Computed values

Al₃PSb₂ (space group Pm, monoclinic), neutral interstitial O, 48 atoms/cell by DD-RSH-CAM => calculated largest gap near E_F 1.468 eV, calculated E_LUMO − E_HOMO 1.468 eV
MgCd₂Zn₂O₅ (space group I-4m2, tetragonal), neutral O vacancy (next to 4 Zn), 50 atoms/cell by r2SCAN+D3(BJ) => calculated largest gap near E_F 1.123 eV, calculated E_LUMO − E_HOMO 1.123 eV
ZrSnS4, sheet by r²SCAN => calculated largest gap near E_F 1.689 eV, calculated E_LUMO − E_HOMO 1.689 eV
Ag₃Ga₂AlSe₆ (space group I-4, tetragonal), Tl-on-Ga substitution (site 2 of 3), site fraction 1/4 by HSE => calculated largest gap near E_F 1.308 eV, calculated E_LUMO − E_HOMO 1.308 eV
In4Al3As7 (space group Imm2), Te substituting for As (next to 3 Al and 1 In), 1 in 14 by HSE => calculated largest gap near E_F 0.918 eV, calculated E_LUMO − E_HOMO 0.000 eV
K₂Cu₃Ge₅O₁₄ (space group P-1, triclinic) by MS0 => calculated largest gap near E_F 1.728 eV, calculated E_LUMO − E_HOMO 1.728 eV
Y₂Sc₃InN₆ (space group Pmmm, orthorhombic), Al-on-In substitution, site fraction 1/4 by BLYP => calculated largest gap near E_F 0.599 eV, calculated E_LUMO − E_HOMO 0.599 eV
ilmenite-type LiNbO₃ (space group R-3, rhombohedral), Hg-on-Li substitution, site fraction 1/8 by HSE => calculated largest gap near E_F 3.698 eV, calculated E_LUMO − E_HOMO 0.801 eV, total magnetic moment per cell 1 μB, highest spin moment of any atom 0.386 μB [lab value: undoped LiNbO3 (trigonal, R3c): band gap 4.0 eV]
scheelite-type CaMoO4 (space group I41/a), V substituting for Ca, 1 in 8 by HSE (remark: doubtful) => calculated largest gap near E_F 2.414 eV [lab value: undoped CaMoO4 (I41/a): band gap 3.87 eV (powder, optical band gap)]
H₂Cd₂O₃, neutral O vacancy (6-fold site) in a sheet, 28 atoms/cell by GW (G0W0@r2SCAN) => calculated largest gap near E_F 1.538 eV, calculated E_LUMO − E_HOMO 1.538 eV
CaZnPH (space group R-3m, rhombohedral), neutral H vacancy, 32 atoms/cell by r²SCAN => calculated largest gap near E_F 0.361 eV, calculated E_LUMO − E_HOMO 0.278 eV
PbCd₇S₈ (space group Amm2, orthorhombic), neutral Cd vacancy (site 2 of 4), 32 atoms/cell by HSE (remark: doubtful: the run may have ended in a false, metastable or unconverged electronic or spin state) => calculated largest gap near E_F 1.287 eV, calculated E_LUMO − E_HOMO 0.000 eV
Cd2SSe (space group R3m), neutral O interstitial, 48-atom cell by GGA-PBEsol => calculated largest gap near E_F 0.489 eV, calculated E_LUMO − E_HOMO 0.489 eV
CsPSSe₂ (space group Immm, orthorhombic), I-on-Se substitution, site fraction 1/16 by HSE => calculated largest gap near E_F 1.220 eV, calculated E_LUMO − E_HOMO 0.000 eV
β-HgS by HSE => calculated largest gap near E_F 0.450 eV, calculated E_LUMO − E_HOMO 0.450 eV [lab value: HgS (F-43m): optical gap 0.54 eV (film, absorption edge from transmission and reflection)]
KNaC₂ (space group Pnma, orthorhombic), Cs-on-K substitution, site fraction 1/8 by HSE => calculated largest gap near E_F 5.301 eV, calculated E_LUMO − E_HOMO 5.301 eV